Within PET-OMAD-S (machine-learned potential), beta′-AgZn (Pm-3m, no. 221) (+0.5% uniaxial deformation along [111]) is found to have a strain energy per atom of 0.178 meV per atom and a tension-positive uniaxial stress of 0.753 GPa.
GeBi2Te4 (R-3m) (-3% biaxial strain in the (0001) plane) was studied in rVV10, where its min. optical phonon freq. at Γ (imag. as negative) equals 29.02 cm^-1.
Within r²SCAN, MgTe (F-43m) (at 3 GPa) is found to have a volume of 31.5 A^3/atom. When MgTe (P63mc) at ambient pressure is measured, the volume is 33.00 Å³/atom (diffraction).
In2BN3 (P3m1) was studied in r²SCAN, where its volume equals 12.4 A^3/atom.
Within PBEsol, tetragonal sodium lanthanum titanate (NaLaTi2O6) (I-42m, no. 121) is found to have a calculated band gap of 2.08 eV.
Within PBE+U, tetragonal HgVF4 (I41md, no. 109) is found to have an a-axis length of 7.172 angstrom and a c-axis lattice parameter of 7.528 angstrom.
orthorhombic Cu5FeO4 (Aea2, no. 41) was studied in PBE+U, where its a-axis length equals 4.695 angstrom, its b-axis lattice constant equals 10.49 angstrom and its c-axis lattice parameter equals 10.35 angstrom.
orthorhombic TaFe (Cmmm, no. 65) was studied in PBEsol, where its calculated band gap equals 0.00 eV.
rhombohedral Al2CS (R3m, no. 160) was studied in PBEsol, where its min. optical phonon freq. at Γ (imag. as negative) equals 143.4 cm^-1 and its average ε_∞ equals 7.197.
TiPt2NiSi4 (Pm) (+2.25% uniaxial strain along [010], other dimensions held) was studied in PBE, where its DOS within ~0.2 eV of E_F equals 0.575 states/eV per atom, its strain energy per atom equals 4.237 meV per atom and its tension-positive uniaxial stress equals 3.953 GPa.
Within PBE, HfTi7Si7Ge (Pm) is found to have a volume of 15.4 A^3/atom.
hexagonal HfRhGe (P-62m, no. 189) (+2.25% equibiaxial strain in (0001), other strain components zero) was studied in PET-OMAD-S (machine-learned potential), where its strain energy per atom equals 17.71 meV per atom and its half-trace of the in-plane stress tensor (compression negative) equals 7.485 GPa.
monoclinic W6C5 (C2/m, no. 12) was studied in r²SCAN, where its DOS within ~0.4 eV of E_F equals 0.315 states/eV per atom.
Within vdW-DF-C09, Sc3In2N5 (R-3m) (-2% uniaxial strain along [0001]) is found to have a hole effective mass (harmonic mean over directions) of 0.405 m₀.
Within PET-OMAD-S (machine-learned potential), rhombohedral Zn6HgTe7 (R3m, no. 160) is found to have a formation enthalpy of -0.36 eV per atom.
Within PBEsol, tetragonal HfTeF2 (P4/mmm, no. 123) is found to have a C44 of 22.00 GPa, a Poisson's ratio from the Hill-averaged bulk and shear moduli of 0.299, a longitudinal wave speed c_L in a polycrystal of 4.808 km s⁻¹, a polycrystalline transverse sound velocity of 2.574 km s⁻¹ and a Debye temperature derived from elastic moduli of 300.8 K.